DFT results

Ru3Pd3Ge2Si [P-6, #174] was studied in PET-OMAD-S (machine-learned potential), where its volume equals 14.3 Å³/atom. Within optB86b-vdW, NaLuO2 [P63/mmc] (at 2 GPa) is found to have a volume of 13.0 Å³/atom. Within PBEsol, Pt6AlGe [I-42m, #121] is found to have a volume of 14.8 Å³/atom. ScPdNi4 [F-43m, #216] (under uniaxial strain of +1.5% in the [110] direction) was studied in SG4, where its volume equals 12.5 Å³/atom. Hg3S2Se [Imm2, #44] was studied in vdW-DF3-opt1, where its volume equals 26.7 Å³/atom. Ir2Ag [I4/mmm, #139] was studied in LDA, where its volume equals 14.6 Å³/atom. Within PET-MAD-S 1.6 (machine-learned potential), Rb2ZnGeSe4 [I-42m, #121] ((100) in-plane biaxial strain of -3%) is found to have a volume of 27.2 Å³/atom. Pd3TeS4Se [R3, #146] was studied in r2SCAN+D3(BJ), where its volume equals 18.7 Å³/atom. Within PET-OMat-S+D3(BJ) (machine-learned potential), SiBiTe3 [R-3, #148] is found to have a volume of 31.7 Å³/atom. Within optB88-vdW, ordered Ba0.25Sr0.25Ca0.5I2 [Immm, #71] is found to have a volume of 47.3 Å³/atom. ScZr4 [I4/m, #87] was studied in PBEsol, where its volume equals 22.3 Å³/atom. ordered Sc0.25In0.25Ga0.5N [P3m1, #156] (1.5 GPa) was studied in PET-OMat-S (machine-learned potential), where its volume equals 13.4 Å³/atom. ZrTaSeTe3 [P3m1, #156] ((0001) in-plane biaxial strain of +0.5%) was studied in r2SCAN+D3(BJ), where its volume equals 27.7 Å³/atom. Measurements on Ge (Fd-3m) find a volume of 22.63 Å³/atom (298 K, diffraction). hexagonal-diamond germanium [P63/mmc, #194] (2H diamond input geometry) was studied in LDA, where its volume equals 22.6 Å³/atom. Within LDA, AgAuIn2S4 [I-4, #82] is found to have a volume of 23.3 Å³/atom. Within HSE06, ordered SrScIn0.75Ga0.25 [I4mm, #107] is found to have a volume of 31.7 Å³/atom. Within r2SCAN, half-Heusler ZrCoBi is found to have a volume of 19.7 Å³/atom. Within PBEsol, NbNi5 [Cmmm, #65] is found to have a volume of 11.4 Å³/atom. YGaGe2 [P4/mmm, #123] was studied in HSE06, where its volume equals 19.7 Å³/atom. Pt3B [P6322, #182] was studied in r2SCAN, where its volume equals 13.7 Å³/atom. Within MACE-MPA-0 (machine-learned potential), VZrCrRu [P4mm, #99] is found to have a volume of 14.9 Å³/atom. Within r2SCAN, TiTaCu [P4/nmm] (at 6 GPa) is found to have a volume of 14.9 Å³/atom. ordered In0.2Ga0.6Al0.2As0.4Sb0.6 [Cm, #8] (1.5 GPa) was studied in r2SCAN, where its volume equals 26.8 Å³/atom. Within r2SCAN, ordered InTe0.5Se0.5 [Ima2, #46] is found to have a volume of 30.9 Å³/atom. When unstrained AlN (P63mc) is measured, the volume is 10.43 Å³/atom (diffraction). Within PET-OMAD-S+D3(BJ) (machine-learned potential), B1 aluminum nitride ((110) in-plane biaxial strain of -3%) is found to have a volume of 7.7 Å³/atom. Y4Ru3In [P4/mmm] was studied in PET-OMat-S (machine-learned potential), where its volume equals 21.3 Å³/atom. Ba2TlNbO6 [I4/m, #87] was studied in SevenNet-0 (machine-learned potential), where its volume equals 15.6 Å³/atom. BaSnPbO3 [Cc, #9] was studied in PBEsol, where its volume equals 20.9 Å³/atom. Within PBEsol+D3, CsAgMgTe2 [I-4m2, #119] (under uniaxial strain of +3% in the [100] direction) is found to have a volume of 32.0 Å³/atom. Within HSEsol+SOC, BaAu2In [R-3m, #166] is found to have a volume of 27.0 Å³/atom. ordered Hg0.4Cd0.6S0.8Se0.2 [R3m, #160] ((0001) in-plane biaxial strain of +2%) was studied in LDA, where its volume equals 25.7 Å³/atom. Within PBEsol, SrPbHf2O6 [Imm2] (+2% uniaxial strain along [001]) is found to have a volume of 13.7 Å³/atom.